Formula, Symmetry, System, experimental value, Theory, Remark, Result
HgGeTe2, -, "sheet, +1.2% biaxial strain in its plane", -, HSE06, doubtful, CBM depth below vacuum 4.91 eV
W2MoZrS8, P-6m2, -, -, r2SCAN+rVV10, -, density of states within about 0.4 eV of the Fermi energy 0.136 states/eV per atom
Mg2CdAsP, Pmm2, "uniaxial [010] strain of -3.6%, laterally clamped", -, PBEsol, -, average nearest-neighbor distance 2.624 Å; minimum first-shell coordination distance d_min of As 2.660 Å; distance from As to its farthest first-shell neighbor 2.736 Å
CoNi2B3, Cmcm, -, -, PBEsol, -, cell volume per atom 7.7 A^3/atom
GaScO3, R-3c, -, -, WC, -, elastic modulus C33 183.3 GPa; elastic modulus C44 70.78 GPa; Hill-averaged Poisson ratio 0.302; longitudinal sound speed in the polycrystalline material 7.430 km s⁻¹; transverse sound velocity vt of the polycrystalline aggregate 3.956 km s⁻¹; θD from elastic constants 582.8 K
rock-salt RbF, -, -, band gap = 10.4 eV, GW (G₀W₀@PBE), -, calculated direct band gap 8.877 eV
Sr2HfTiO6, Amm2, +0.75% biaxial strain parallel to (001), -, LDA, -, electron effective mass m* 1.82 m0
PbTe, Cmcm, -, "PbTe (Fm-3m): volume = 33.36 Å³/atom (120 K, diffraction)", MACE-MPA-0 (machine-learned potential), -, cell volume per atom 35.8 A^3/atom